Formula  Symmetry  System  lab value  Functional  Remark  Result
V3C  Cmcm  -  -  PBEsol+DMFT  -  largest long-lived d-shell local moment in the paramagnetic state 0.126 μB; largest unscreened (instantaneous) d-shell local moment 1.822 μB
Fe4InAl3  Pmmm  -  -  DFT-PBEsol  -  average DOS within approximately ±0.4 eV of the Fermi level 1.160 states/eV per atom; spin polarisation in the vicinity of the Fermi level -60.63 %; largest local magnetic moment (spin contribution) 0.809 μB
MgRuO4  P2/c  (0 0 1) face, d_slab = 10.1 Å  -  DFT-r2SCAN  -  calculated E_gap 0.00 eV
Cd2SPo  I-42d  -  -  DFT-PBEsol  -  calculated HOMO-LUMO gap 0.000 eV
BaZnGe  -  (11-20) film, about 9 Å thick, with Sr for the outermost Ba  -  r2SCAN-L  -  electron affinity 3.29 eV
stannite Cu2ZnGeSe4  I-42m  Ru substituting for Cu, 1 in 8  -  DFT-r2SCAN  -  calculated HOMO-LUMO gap 0.000 eV
CaZnF5  C2/c  Cd substituting for Zn, 1 in 4  -  AM05  -  average DOS within approximately ±0.4 eV of the Fermi level 0.960 states/eV per atom
Rb2KAt3  P-3m1  (11-20) face, d_slab = 5.2 Å  -  BEEF-vdW  -  calculated minimum direct band gap 2.833 eV
L12 Fe3Pt  Pm-3m  -  ordered moment 2.7 μB (Cu3Au type, for Fe, 4.2 K, atomically ordered)  DFT-r2SCAN  -  average DOS within approximately ±0.4 eV of the Fermi level 0.834 states/eV per atom; spin polarisation in the vicinity of the Fermi level -72.25 %; largest local magnetic moment (spin contribution) 2.967 μB
TiP2S6  R3  -  -  PBEsol+DMFT  -  largest long-lived d-shell local moment in the paramagnetic state 0.000 μB; largest unscreened (instantaneous) d-shell local moment 1.437 μB
Ti5Co  P6_3/mmc  (10-10) face, d_slab = 9.4 Å  -  PBEsol+DMFT  -  calculated E_gap 0.00 eV
Lu2VBiO8  I-4  -  -  DFT-HSE06  -  heat of formation -2.50 eV/atom
V3WC4  Fmm2  -  -  DFT-r2SCAN  doubtful: the cells may be in different spin or electronic states, so their differences needn't come from the stated change  VC–WC mixing energy (P-6m2 endmembers as reference) 39.97 meV atom⁻¹
InAlP2  Cm  -  InAlP2 (alloy, F-43m): refractive index 2.9251 (film, at 1735.21 nm, spectroscopic ellipsometry at 1.735 µm)  DFT-r2SCAN  -  one-third of the trace of the high-frequency dielectric tensor 8.345; direction-averaged n(0) 2.889
ZrTa2Si2  P4/mbm  W substituting for Zr, 1 in 6  -  DFT-HSE06  -  average DOS within approximately ±0.4 eV of the Fermi level 0.328 states/eV per atom
HfZrTi2Se8  C2/m  freestanding sheet, 2 layers thick  -  r2SCAN+rVV10  -  electron affinity 5.49 eV